r²SCAN+rVV10 run on Hg2CdSe2S [Cmc2_1] finished: V/N = 27.6 Å³/atom
PBEsol+DMFT at 600 K with a fixed double counting, paramagnetic run on Mn5Ga6 [C2/m] finished: charge gap of the paramagnetic DMFT solution = 0.0 eV, maximum instantaneous local moment along a single axis (DMFT) = 3.32 Bohr magnetons, largest dynamically screened local magnetic moment along a single axis in the paramagnetic phase (DMFT) = 3.10 Bohr magnetons
DFT-r2SCAN run on Ca3Ni7B2 [R-3m] finished: formation enthalpy = -0.32 eV/atom
r²SCAN, at 300 K with vibrations run on AgZn2AlS4 [I-42m] finished: V(300 K) from r2SCAN with phonon contributions = 20.55 Å³/atom
DFT-r2SCAN run on TiRe2 [I4/mmm], (103) slab finished: E_surf = 3.18 J m-2
AFQMC on cohesion (against r²SCAN+rVV10) run on ScP5 [P2_1/m] finished: AFQMC correction to E_coh = -0.10 eV/atom
DFT-r2SCAN run on LaAsTe3 [Pna21] finished: ρ_calc = 5.99 g/cm^3, formation energy with respect to competing phases = 101 meV per atom, cohesive energy = 3.61 eV/atom
r²SCANh run on Sr2NiWO6 [I4/m] finished: calculated VBM–CBM gap = 3.94 eV; vs observed: band gap = 3.17 eV (powder, diffuse reflectance)
DFT-r2SCAN run on MnCo5Ga2 [P4/mmm] finished: formation enthalpy = -0.19 eV/atom
DFT-r2SCAN run on MnPdSb6 [C2/m] finished: formation enthalpy = -0.17 eV/atom
DFT-r2SCAN run on HfV2Ga4 [I4/mmm] finished: formation enthalpy = -0.44 eV/atom
r²SCAN, harmonic run on β-Si3N4 [P63/m] finished: min. optical phonon freq. at Γ (DFT-r2SCAN, neg. if imag.) = 185 cm^-1, frequency of the top phonon branch at Γ at the r2SCAN level, ignoring LO-TO splitting = 1068 cm^-1, softest cell-doubling zone-boundary phonon in r2SCAN (imaginary frequencies given as negative) = 101 cm^-1, largest imaginary phonon frequency (r2SCAN, given as negative, 0 if none) = 0 cm^-1, maximum phonon frequency (r2SCAN) = 1144 cm^-1, r²SCAN mean phonon frequency = 625 cm^-1; vs observed: highest zone-centre phonon = 1045 cm⁻¹ (beta, ceramic, 300 K, micro-Raman)
r²SCAN+DMFT at 600 K with a fixed double counting run on Fe6Ge2B [P-62m], double counting: fixed, kelvin: 600 finished: relative DMFT spectral weight of the magnetic ions at the poorer gap edge (taken as 0 for no gap or a gap set by a wide band) = 0.00 %
DFT-r2SCAN run on RbCr3S5 [C2/m] finished: shear modulus G = 38 GPa, Young's modulus (Y) = 94 GPa
r²SCAN+rVV10 run on BPS4 [I222] finished: V/N = 21.7 Å³/atom; vs observed: volume = 22.15 Å³/atom (diffraction)
r²SCAN+U run on Mn2TiO4 [P4_322] finished: shear modulus G = 55 GPa, Young's modulus (Y) = 147 GPa